Ruddlesden-Popper Ba2PbO4 (I4/mmm): theory against experiment

Density. Calculations give 7.37 g/cm³ with r2SCANh, 7.29 g/cm³ with r2SCAN meta-GGA, 7.47 g/cm³ with r2SCAN0, 7.001 g/cm³ with GGA-PBE, 7.348 g/cm³ with GGA-PBEsol, 7.09 g/cm³ with B3LYP, 7.39 g/cm³ with r2SCAN+rVV10 and 7.37 g/cm³ with HSE06 hybrid DFT. Experiment gives 7.34 g/cm³ (tetragonal).

Volume. Calculations give 17.62 Å³/atom with GGA-PBEsol, 17.46 Å³/atom with PBEsol+D3(BJ), 17.22 Å³/atom with PET-OMAD-S+D3(BJ) (machine-learned potential), 17.57 Å³/atom with HSE06 hybrid DFT, 17.33 Å³/atom with r2SCAN0, 18.62 Å³/atom with PW91, 17.64 Å³/atom with PET-OMAD-S (machine-learned potential), 18.51 Å³/atom with SevenNet-l3i5 (machine-learned potential), 18.23 Å³/atom with rev-vdW-DF2, 17.31 Å³/atom with DFT-LDA, 18.5 Å³/atom with GGA-PBE, 17.76 Å³/atom with r2SCAN meta-GGA, 19.45 Å³/atom with vdW-DF and 18.6 Å³/atom with optB88-vdW. Experiment gives 17.44 Å³/atom (diffraction) and 17.53 Å³/atom (diffraction).